First-principles data

wurtzite gallium(III) antimonide [P6_3mc, hexagonal] by r²SCAN (remark: without LO-TO splitting) => highest zone-center phonon frequency 225 cm-1; vs expt.: GaSb (F-43m): highest zone-centre phonon = 226 cm⁻¹ (by Raman scattering, on a bulk sample)
AuNbTi [P4/nmm, tetragonal] by r²SCAN (remark: without LO-TO splitting) => highest zone-center phonon frequency 247 cm-1
ordered In0.8Al0.2P0.2Sb0.8 [R3m, rhombohedral] by PET-OMat-S (machine-learned potential) (remark: without LO-TO splitting) => highest zone-center phonon frequency 299 cm-1
Ag2GePbSr [Imm2, orthorhombic] by PET-OMat-S (machine-learned potential) (remark: without LO-TO splitting) => highest zone-center phonon frequency 184 cm-1
Ga2Mg2S3Te2 [P-3m1, trigonal] by MACE-MPA-0+D3(BJ) (machine-learned potential) (remark: without LO-TO splitting) => highest zone-center phonon frequency 423 cm-1
Ag2S5Sr2Th [C2/m, monoclinic] by HISS+SOC (remark: without LO-TO splitting) => highest zone-center phonon frequency 309 cm-1
cubic indium mononitride by GFN1-xTB (tight binding) (remark: without LO-TO splitting) => highest zone-center phonon frequency 425 cm-1; vs expt.: InN (F-43m): highest zone-centre phonon = 457 cm⁻¹ (film, Raman scattering)
ordered VW0.5Mo0.5 [Fm-3m, cubic], at 3 GPa by PET-MAD-S 1.6 (machine-learned potential) (remark: without LO-TO splitting) => highest zone-center phonon frequency 269 cm-1
TaW5 [Cmmm] by EAM (force field) (remark: without LO-TO splitting) => highest zone-center phonon frequency 226 cm-1
Al2B2InN5 [Imm2, orthorhombic], -3% uniaxial strain along [001] by MACE-MPA-0+D3(BJ) (machine-learned potential) (remark: without LO-TO splitting) => highest zone-center phonon frequency 901 cm-1
Ge3N8Zr3 [R-3m, rhombohedral] by PBEsol (remark: without LO-TO splitting) => highest zone-center phonon frequency 825 cm-1
Al4NP2Sb [P-4m2] by PBEsol (remark: without LO-TO splitting) => highest zone-center phonon frequency 474 cm-1